SevenNet-l3i5 (machine-learned potential) predicts that the (001) surface of stishovite (SiO2) (P42/mnm) (6.7 Å film) has a surface energy γ of 2.56 J/m^2. In experiments on SiO2 (amorphous), the mean surface energy is 0.259 J/m² (296 K, heat of solution).
PET-OMat-S (machine-learned potential) gives a neutral Se vacancy in ZnCr2Se4 (Fd-3m) (28-atom cell, from the pure elements) a defect formation enthalpy ΔH_f of 2.75 eV.
rev-vdW-DF2 gives 1T-vanadium ditelluride a formation energy of -0.30 eV per atom.
vdW-DF gives a (111) film of Ir (about 11 Å thick) a density of electronic states g(E) within roughly 0.2 eV on either side of the Fermi level of 1.208 states/eV per atom.
GLLB-SC gives ordered GaSe0.5S0.5 (P6_3mc) a harmonic average of the effective mass of holes over crystal directions of 0.441 m_0.
MS2 predicts that a 2D form of Janus PtSSe (1 ML) (remark: doubtful: it includes the strain energy of another functional's geometry) has a formation energy of -0.33 eV per atom.
AM05 gives substitutional O on the N site (site 10 of 16) in ordered Si1.25Ge1.75N4 (P1) (1 out of 16) a calculated widest DOS gap near the Fermi level E_F of 1.870 eV and a calculated electronic gap between occupied and empty levels of 0.000 eV.
GGA-PBEsol predicts that a neutral vacancy on the Ba sublattice in BaMg4Si3 (P4/mmm) (supercell of 32 atoms) has a density of electronic states g(E) within roughly 0.4 eV on either side of the Fermi level of 0.232 states/eV per atom.
HSE03 gives F substituting for O (site 2 of 4) in BaSrTi2O6 (Amm2) (8.33% F) (remark: doubtful) a net μ_spin per cell of 0.250 μB and a maximum spin magnetic moment on a single atom of 0.071 μB.
GGA-PBE predicts that the (110) surface of zinc-blende SiGe (F-43m) (9.8 Å film, hydrogen-capped) has a calculated min. direct gap of 1.090 eV.
PET-OMat-S (machine-learned potential) gives TiVSi2 (Cmmm) a K_0 of 145 GPa.
PBE+D3 gives the (10-10) surface of SiAl2 (P-3m1) (7.4 Å film) (remark: doubtful: it includes the strain energy of another functional's geometry) a surface energy γ of 1.09 J/m^2.
PBE+D3(BJ) predicts that substitutional Sb on the Si site in Hg2SiO4 (Fddd) (1 out of 4) (remark: doubtful) has a net μ_spin per cell of 0.153 μB and a maximum spin magnetic moment on a single atom of 0.010 μB.
GGA-PBE gives PdNiGe2 (Pmm2) a lowest ω_opt(Γ) (< 0 if imaginary) of 92.97 cm-1.
GGA-PBE predicts that the (11-20) surface of PbAs2O6 (P-31m) (5.0-Å-thick slab) has a surface energy γ of 0.35 J/m^2.
vdW-DF gives a 2D form of NbSSe (R3m) (thickness of 4 layers) (remark: doubtful) a WF of 5.85 eV.
SevenNet-0 (machine-learned potential) gives Rh2CdPb2Ge (Fmm2) an isotropic shear modulus μ (Hill approximation) of 21.02 GPa, a Hill Young's modulus E_H of 57.91 GPa and a max. Γ phonon freq. (computed cell) of 204.9 cm-1.
rigid-ion Morse (force field) predicts that Al4GeO8 (C2/m) (remark: without LO-TO splitting) has an ω_max(Γ) of 953 cm-1.
GGA-PBE predicts that the (111) surface of VIr3 (Pm-3m) (4.4 Å film) has a density of electronic states g(E) within roughly 0.2 eV on either side of the Fermi level of 1.224 states/eV per atom.
HSE predicts that the (110) surface of rock-salt CaSe (Fm-3m) (4.2 Å film) has a calculated electronic band gap of 3.32 eV. Measurements on bulk CaSe (Fm-3m) find a band gap of 3.85 eV.
GGA-PBEsol predicts that the (110) surface of Pb2Sn4Se3Te3 (P2/m) (3.8 Å film) has a calculated electronic band gap of 0.26 eV.
GFN1-xTB (tight binding) gives substitutional Sb on the Ti site in TiMoS2Se2 (P-6m2) (1 out of 4) (remark: doubtful: it relaxed to a cell whose proportions differ from the given one's by over 8%) a density of electronic states g(E) within roughly 0.4 eV on either side of the Fermi level of 0.414 states/eV per atom.
TPSS gives neutral interstitial B in niobium diphosphide (C2/m) (supercell of 36 atoms) a calculated electronic gap between occupied and empty levels of 0.000 eV.
GGA-PBEsol predicts that the (010) surface of NaLiSb2Se4 (Cm) (8.6-Å-thick slab) has a surface energy γ of 0.24 J/m^2.